erbium aluminate (ErAlO3) in R-3c was studied in rigid-ion Morse (force field) (remark: without LO-TO splitting), where its maximum zone-center phonon frequency (no LO-TO splitting) equals 907 cm-1.
Within mBEEF, NiAu2Zn in Fm-3m is found to have a formation energy from the elements of -0.13 eV per atom.
aluminum arsenide (AlAs) in P4/nmm was studied in rVV10 (remark: without LO-TO splitting), where its maximum zone-center phonon frequency (no LO-TO splitting) equals 377 cm-1. As measured, AlAs (zinc blende, F-43m) has a highest zone-centre phonon of 363 cm⁻¹ (Raman).
stannite-type Cu2HgSnTe4 was studied in B3LYP, where its theoretical band gap equals 0.62 eV.
Li2HgBr4 in I-42m (external pressure of 1.5 GPa) was studied in M06, where its theoretical lowest direct bandgap equals 4.189 eV.
RhPdZn2 in P4/mmm was studied in rSCAN, where its DOS near EF (about ±0.2 eV) equals 0.221 states/eV per atom.
Within HSE06, GaAl5As5Sb in P3m1 is found to have a theoretical band gap of 0.95 eV.
Within r²SCAN+D3(BJ)-ATM, CaMgRh2N2 in P4/mmm is found to have a DOS near EF (about ±0.4 eV) of 0.470 states/eV per atom.
Within r2SCAN, In2Al2P3As in R3m (+3% equibiaxial strain in (0001), other strain components zero) is found to have an elastic strain energy of 22.46 meV/atom and a mean biaxial stress (tension positive) of 4.745 GPa.
Within SOGGA11, MgTiPtZn in F-43m is found to have a second-order elastic constant C44 of 80.69 GPa, a Voigt-Reuss-Hill Poisson ratio ν_VRH of 0.321, a polycrystalline longitudinal sound velocity of 4.602 km/s, a shear sound speed (polycrystalline) of 2.361 km/s and a ΘD (elastic) of 311.2 K.
Within PBEsol, In4AsSb3 in Pmm2 (+1% biaxial strain in the (001) plane) (remark: without LO-TO splitting) is found to have a maximum zone-center phonon frequency (no LO-TO splitting) of 199 cm-1.
cubic Hf3N4 in I-43d was studied in HISS, where its frequency of the lowest Γ-point optical mode (negative values denote imaginary frequencies) equals 96.89 cm-1.
Within LDA, VSi2I6 in C2/m is found to have a hole effective mass (harmonic mean over directions) of 1.309 m_0 and a largest on-site spin moment of 3.085 μ_B.
Within PBEsol, W2Mo2Si7Ge in I4mm (external pressure of 4.5 GPa) (remark: without LO-TO splitting) is found to have a maximum zone-center phonon frequency (no LO-TO splitting) of 444 cm-1.
BaMgOPo in P63mc was studied in r2SCAN, where its formation energy from the elements equals -2.01 eV per atom.
Within r2SCAN, Ta2Nb3VAsP5 in Cm is found to have a mean atomic volume of 15.7 A^3/atom.